Computed values

formula, symmetry, case, functional, remark, result, expt.
Co-Cu compound CoCu, #12, "(100) surface, slab thickness = 8.1 Å", PBEsol, -, mean NN distance 2.394 Å; film thickness (nucleus to nucleus) 6.219 Å; minimum distance between any two atoms 2.344 Å, -
greenockite (CdS), -, "(112̄0) surface, slab thickness = 4.1 Å", PBEsol, -, valence band maximum below the vacuum level 6.2 eV, CdS (P63mc): ionisation energy 7.26 eV (photoemission)
TaMoSSe₃, #156, "neutral vacant Ta site (Va_Ta), 24 atoms/cell", PBE+D3(BJ), -, mean radial displacement of the defect's first coordination shell (positive outward) -0.006 Å; largest displacement of a host atom 0.081 Å, -
Ga₂NAs, #160, "(112̄0) surface, slab thickness = 3.6 Å", PBE, -, electron affinity 3.7 eV, -
calcium boride (CaB₆), #221, "(110) surface, slab thickness = 5.8 Å", LDA, doubtful, vacuum work function 5.3 eV, CaB6 (Pm-3m): work function 2.86 eV (thermionic emission)
NbWS₃Se, #12, "freestanding sheet, number of layers: 2", PBE+D3(BJ), -, energy of cleavage 0.6 J/m², -
MoSSe, #164, "freestanding sheet, number of layers: 3", LDA, doubtful, electron affinity 4.2 eV, -
InAlAsSb, #156, "(112̄0) surface, slab thickness = 6.5 Å", PBEsol, -, valence band maximum below the vacuum level 5.1 eV, -
LiScS2, R-3m, "(11-20) surface, 3.7 Å film", PBE, -, surface energy γ 0.6 J/m², -
ordered Zr₀.₅Ti₀.₅Sn, #31, -, PBEsol, -, lowest zone-center optical phonon frequency (negative if imaginary) 68.42 cm⁻¹, -
scandium gallium oxide (ScGa₃O₆), #146, -, SevenNet-0 (machine-learned potential), -, Hill shear modulus 72.56 GPa; Young's modulus E in the Hill approximation 193.1 GPa; C11 319.4 GPa; C12 162.9 GPa; C13 120.5 GPa; C33 279.4 GPa, -
CdZnCl4, C2/m, -, PBEsol+D3(BJ), -, theoretical energy band gap 3.5 eV, -
Pd-Ag compound Pd₃Ag, #139, "(100) surface, slab thickness = 5.8 Å", PBE, -, theoretical energy band gap 0.0 eV, -
LuGaB4, Cmmm, -, SevenNet-l3i5 (machine-learned potential), -, Debye temperature from elastic wave velocities 501.4 K, -
orthorhombic ZnGeN₂, -, "(100) surface, slab thickness = 13.6 Å", PBEsol, -, theoretical energy band gap 1.0 eV, "bulk ZnGeN2 (orthorhombic, Pna21): band gap 3.3 eV (direct)"
iridium zinc aluminum boride (Ir₄ZnAlB₄), #12, "(110) surface, slab thickness = 11.3 Å", PBE, doubtful: it includes the strain energy of another functional's geometry, surface energy γ 2.3 J/m², -
rocksalt PbTe, -, "Br-for-Te substitution (Br_Te), site fraction 1/16", revTPSS, -, theoretical largest energy gap near the Fermi level 0.390 eV; theoretical energy of the lowest unoccupied state relative to the highest occupied state 0.000 eV, "undoped PbTe (rock-salt, Fm-3m): band gap 0.3 eV"
magnesium tin lead oxide (MgSn₂PbO₄), #107, -, HSE06@PBE, -, theoretical energy band gap 2.5 eV, -
In₁₁SiGa₄Te₄Se₁₂, #156, -, optB88-vdW, -, theoretical largest energy gap near the Fermi level 0.202 eV; theoretical energy of the lowest unoccupied state relative to the highest occupied state 0.000 eV, -
SrMgCuSb2, P3m1, "(11-20) surface, 4.4 Å film", PBEsol, -, vacuum work function 4.0 eV, -
SnGe₄SeTe₄, #8, "neutral antisite Se on the Ge sublattice (Se_Ge) (site 3 of 4), 30-atom supercell, elemental reference states", PET-OMAD-S (machine-learned potential), doubtful: it includes the strain energy of another functional's geometry, defect formation energy 0.9 eV, -
magnesium nickel oxide (MgNi₄O₅), #166, -, PBEsol, -, cell parameter a 2.945 Å; length of lattice vector c 35.36 Å, -
BiSb₃Se₃Te₃, #8, "freestanding sheet, layer number N = 1", LAK, -, theoretical smallest direct gap 1.222 eV, -
ordered Zr₀.₅Ti₀.₅Si, #31, "(100) surface, slab thickness = 7.4 Å", WC, -, density of electronic states g(E) within roughly 0.2 eV on either side of the Fermi level 0.600 states/eV per atom, -